First-principles data

PBE+D3(BJ) run on HfO₄Sn (space group P3̄m1), -2% biaxial strain in the (0001) plane finished: energy relative to the unstrained cell = 14.90 meV/atom, mean in-plane stress, positive in tension = -8.622 GPa
DFT (LDA) run on rock-salt VC (space group Fm-3m) finished: volume = 8.6 Å³ per atom [experiment: volume 9.14 Å³/atom (diffraction)]
DFT (LDA) run on alpha-cesium monoantimonide finished: energy of formation = -0.50 eV per atom
DFT-PBEsol run on Cu₂O₄Zn (space group I4₁/a) finished: energy of formation = -0.72 eV per atom